Simulation summary

Within MS2, rock-salt rubidium fluoride in Fm-3m, #225 is found to have a K_0 of 29 GPa. In the lab, it shows a bulk modulus of 27.33 GPa (rock salt, single crystal, from stiffness constants).
PdSe (palladium monoselenide) in P42/mbc, #135 (geometry optimized with r2SCAN) was studied in r²SCAN with its own U and V, where its calculated bandgap energy equals 0.81 eV. Experiment gives PdSe (P42/m) a band gap of 0.2 eV (thermal gap).
C15 YFe2 in Fd-3m, #227 was studied in HSEsol, where its net magnetization equals 1.30 μB/atom. Experimentally, it has a saturation moment per atom of 0.9333 μB.
α-potassium acid fluoride in I4/mcm, #140 was studied in PET-OMat (a learned potential that was trained on PBE), at its own relaxed structure and not DFT's, where its volume equals 14.2 Å³/atom. When KHF2 (I4/mcm) is measured, the volume is 13.68 Å³/atom (diffraction).